rhombohedral sodium niobate (R3c) | DFT (PBEsol) | theoretical E_gap 2.69 eV; vs lab value: NaNbO3 (orthorhombic perovskite, Pbcm): band gap 3.45 eV
ordered Mg0.25Zn0.75O (R3m), (11-20) facet, 6.5 Å film | HSEsol | theoretical E_gap 3.27 eV; vs lab value: Mg0.25Zn0.75O (alloy, wurtzite, P63mc): band gap 3.8 eV (film, 300 K, optical absorption)